Within BLYP, CaYB2S6 (R-3) is found to have an average volume per atom of 24.1 A^3/atom.
Within DFT (r2SCAN), Cr2Se3 (P-31c) (+3% biaxial strain in the (0001) plane, other dimensions held) is found to have a D(E) averaged from about 0.4 eV below to about 0.4 eV above E_F of 0.169 states/eV per atom, a spin polarization around the Fermi energy of 86.01 %, a maximum local spin moment of 3.291 μ_B, an energy relative to the unstrained structure of 16.97 meV per atom and an average in-plane stress (tensile positive) of 4.228 GPa. Measurements on unstrained Cr2Se3 (R-3) find an ordered moment of 2.6 μB (for Cr, 6.5 K, quoted from the magnetic structure study of Adachi et al.).
Within hybrid DFT (HSE06), full-Heusler MnFe2Si (+2% equibiaxial strain in (001)) is found to have a D(E) averaged from about 0.2 eV below to about 0.2 eV above E_F of 0.375 states/eV per atom, a spin polarization around the Fermi energy of -18.81 % and a maximum local spin moment of 3.071 μ_B.
Within DFT-PBEsol, Co2Cu4Al5In3 (C2) is found to have a formation energy from the elements of -0.17 eV/atom.
Within rVV10, C10H2I2O2S2 (C2/c) is found to have an average volume per atom of 15.6 A^3/atom.
Within DFT (r2SCAN), tetragonal Bi4Ti3O12 (remark: doubtful: it includes the strain energy of another functional's geometry) is found to have a formation energy from the elements of -2.28 eV/atom.
Ti3S4SeTe (P3m1) was studied in DFT-PBEsol, where its D(E) averaged from about 0.2 eV below to about 0.2 eV above E_F equals 0.335 states/eV per atom.
MnIr2Si (Fm-3m) was studied in DFT (r2SCAN) (remark: doubtful), where its formation energy from the elements equals -0.55 eV/atom.
Within DFT (r2SCAN), AuCu2Li (I-4m2) (+0.8% equibiaxial strain in (110)) is found to have an average volume per atom of 13.3 A^3/atom.
YCu2Sb (P6_3/mmc) was studied in DFT-PBEsol, where its average volume per atom equals 18.2 A^3/atom.
Within CAM-B3LYP, Sr12Si3GeO4 (Pm) (uniaxially strained by +1.5% along [001]) is found to have a calculated band gap E_g of 3.22 eV.
BaSrTl4Te4 (P2/m) was studied in DFT (r2SCAN), where its calculated E_g^dir equals 1.757 eV.
La2FeZnO6 (R-3) was studied in DFT (r2SCAN), where its average volume per atom equals 11.9 A^3/atom.
Within r²SCAN+rVV10, TaW3Se8 (P-6m2) is found to have a unit cell dimension a of 3.345 Å, a lattice parameter c of 26.19 Å, a mass density of 8.930 g/cm^3 and a ⟨d_NN⟩ of 2.549 Å.
Within DFT (LDA), MnPd2Al4 (R-3m) (in the MnNi2Al4 lattice) is found to have a net magnetization of 0.19 μB/atom.
Hg3AsCl2Br (Pm) was studied in B3LYP, where its calculated band gap E_g equals 1.30 eV.
Within PET-OMAD-S (machine-learned potential), Hg2Mg2SSe3 (P3m1) is found to have an average volume per atom of 26.5 A^3/atom.
Within DFT-PBEsol, Mg3Pt2Cd2 (R-3m) is found to have a compression modulus of 89 GPa.
Within DFT (LDA), TiAlMo5 (Fmm2) is found to have a D(E) averaged from about 0.2 eV below to about 0.2 eV above E_F of 0.712 states/eV per atom.
Within PET-MAD-S 1.6 (machine-learned potential), Ti2TaIr (P4_2/mmc) is found to have an average volume per atom of 16.2 A^3/atom.
Al5Ga3P4As4 (Cm) was studied in DFT-PBEsol, where its formation energy from the elements equals -0.23 eV/atom.
V5Tl (Cmmm) was studied in N12, where its average volume per atom equals 14.4 A^3/atom.
CrZr2NbN4 (C2/m) was studied in DFT-PBEsol, where its mean bond length between the Zr site and its 6 nearest neighbours equals 2.249 Å.
Within DFT (r2SCAN), Ag2ReF6 (P-3m1) is found to have an effective mass of electrons of 0.50 mₑ.